DFT results

r2SCAN run on Pt2AuTe6 [P-31m] finished: formation enthalpy = -0.30 eV/atom
HSE06 run on CuGaS2 [R-3m, No. 166] finished: cell volume per atom = 19.4 Å3/atom [experiment: CuGaS2 (I-42d): volume = 18.72 Å³/atom (diffraction)]
MACE-MPA-0 (machine-learned potential) run on Ge6Se5 [C2/m, No. 12] finished: lowest optical-branch frequency at the BZ center (negative for an imaginary mode) = -38.06 cm⁻¹
HSE06+D3 run on C6H6Cl2N2O [P-1, No. 2] finished: calculated density = 1.634 g/cm3, ⟨dNN⟩ = 1.241 Å, a = 7.455 Å, length of lattice vector b = 7.545 Å, c = 7.602 Å, mean first-shell distance ⟨R⟩ for the Cl site = 2.109 Å
M06-SX run on B2 SrTe finished: absorption edge at α = 10 μm⁻¹ = 2.656 eV, R(589 nm) = 22.72 %, n(589 nm) = 2.821, extinction coefficient at 589 nm = 0.009, n(193 nm) = 1.679, extinction coefficient at 193 nm = 2.219 [experiment: SrTe (Fm-3m): refractive index = 2.41 (at 589 nm)]
mTASK run on ordered In0.75Al0.25P0.5Sb0.5 [P3m1, No. 156], +1% biaxial strain in the (10-10) plane (remark: doubtful: so small a gap may close between the k-points) finished: absorption edge at α = 10 μm⁻¹ = 2.532 eV, R(589 nm) = 29.15 %, n(589 nm) = 3.325, extinction coefficient at 589 nm = 0.258, n(193 nm) = 1.694, extinction coefficient at 193 nm = 2.361
PBEsol run on CaFeTeO6 [P312], spins 120° spiral finished: ⟨dNN⟩ = 1.939 Å
LDA run on TaAlSr2O6 [P4/mmm, No. 123], started as P4/mmm (form 1) (remark: doubtful: it includes the strain energy of another functional's geometry) finished: formation enthalpy = -3.47 eV/atom
PBEsol run on Al15La3Ge5O37 [Cc, No. 9] (remark: doubtful: the cell isn't fully relaxed) finished: cell volume per atom = 10.3 Å3/atom
r2SCAN+rVV10 run on CuPtWTi [Pm, No. 6] finished: density of electronic states g(E) within roughly 0.2 eV on either side of the Fermi level = 0.592 states/eV per atom
EV93 run on SnGe9Si2 [P-4m2] finished: theoretical minimum direct energy gap = 0.481 eV
PET-MAD-S 1.6 (machine-learned potential) run on RuTi3 [Pm-3n, No. 223] (remark: doubtful: the cell is unstable against strain in DFT) finished: compression modulus = 140 GPa